DFT results

Within HSE06, rock-salt ZnO in Fm-3m (+0.5% biaxial strain in the (001) plane) (remark: doubtful: it includes the strain energy of another functional's geometry) is found to have a total energy per atom referenced to zero strain of 0.399 meV atom⁻¹.
fcc Ga was studied in PBE, where its V/N equals 18.8 A^3/atom. When Ga (Cmcm) is measured, the volume is 18.68 Å³/atom (257 K, diffraction).
trigonal Te in P3221 was studied in PBE+D3(BJ), where its V/N equals 32.7 A^3/atom. In the lab, it shows a volume of 33.94 Å³/atom (diffraction).
TaNbAsP in Imm2 (+1% biaxial strain in the (001) plane) was studied in PBE, where its DOS within ~0.2 eV of E_F equals 0.173 states/eV per atom, its total energy per atom referenced to zero strain equals 3.398 meV atom⁻¹ and its avg. in-plane stress (+ = tension) equals 3.358 GPa.
ordered W₀.₅Mo₀.₅O₃ in P4mm (under biaxial strain of -0.8% in the (001) plane) was studied in HSE06@PBE, where its calculated energy band gap equals 1.82 eV.
Sr₃NiV₂O₉ in P3̄m1 was studied in PBE+U, where its cell parameter a equals 5.524 angstrom and its cell length c equals 6.793 angstrom.
HfTiV2O8 in Imm2 (+1.6% biaxial strain in the (001) plane, other dimensions held) was studied in LAK, where its net magnetic moment μ equals 0.17 μ_B/atom.
Ba₂LaTaO₆ in R3̄ (under biaxial strain of +1.5% in the (0001) plane) was studied in r²SCAN, where its min. optical phonon freq. at Γ (imag. as negative) equals 62.76 cm-1.
Within rev-vdW-DF2, MnBr₂ in P1̄ (lattice fixed to that of CrBr₂) is found to have a net magnetic moment μ of 0.00 μ_B/atom.
HfTaTi2O8 in Pmmm was studied in vdW-DF-cx (remark: doubtful: the cells may be in different spin or electronic states, so their differences needn't come from the stated change), where its DOS within ~0.4 eV of E_F equals 0.447 states/eV per atom.
Within LDA, Hf₂Ag in I4/mmm is found to have a DOS within ~0.2 eV of E_F of 0.424 states/eV per atom and a mean Fermi speed of 4.699 10⁵ m/s.
Within r²SCAN, AgBiO2 in R-3m is found to have an elastic stiffness coefficient c33 of 205.6 GPa, an elastic stiffness coefficient c44 of 7.43 GPa and a Poisson's ratio (Voigt–Reuss–Hill average) of 0.410.